Calculated properties

compound; symmetry; case; experiment; theory; result
Ce3HfO8; P4/mmm; -; -; MACE-MPA-0+D3(BJ) (machine-learned potential); volume 12.7 Å³/atom
delafossite CuAlO2; R-3m; -; electronic permittivity 3.6 (single crystal, along c, refractive index from interference fringes); PBE; "lowest optical phonon at the zone centre (negative if imaginary) 152.1 cm⁻¹; mean electronic relative permittivity 5.511"
HfZrSn4S12; -; 2D sheet, +4% uniaxial strain along the shortest lattice vector, other dimensions fixed; -; PBE0@PBE; electron affinity 5.04 eV
NaLi3H4; Pmmm; (100) plane strained biaxially by -0.75%; -; PBEsol; volume 9.4 Å³/atom
Ag2CuSn; Pmn21; (001) plane strained biaxially by -2.4%; -; PET-MAD-S 1.6 (machine-learned potential); "energy relative to the unstrained cell 5.713 meV/atom; mean in-plane stress, positive in tension -2.147 GPa"
HfTi2VO8; P2; (010) plane strained biaxially by +0.8%; -; WC; magnetic moment 0.08 μB/atom
In2GaAlSb4; Pm; -; -; PET-OMAD-S (machine-learned potential); formation energy -0.09 eV/atom
CuSO3; P21/m; -; -; MACE-MPA-0+D3(BJ) (machine-learned potential); lowest optical phonon at the zone centre (negative if imaginary) -399.3 cm⁻¹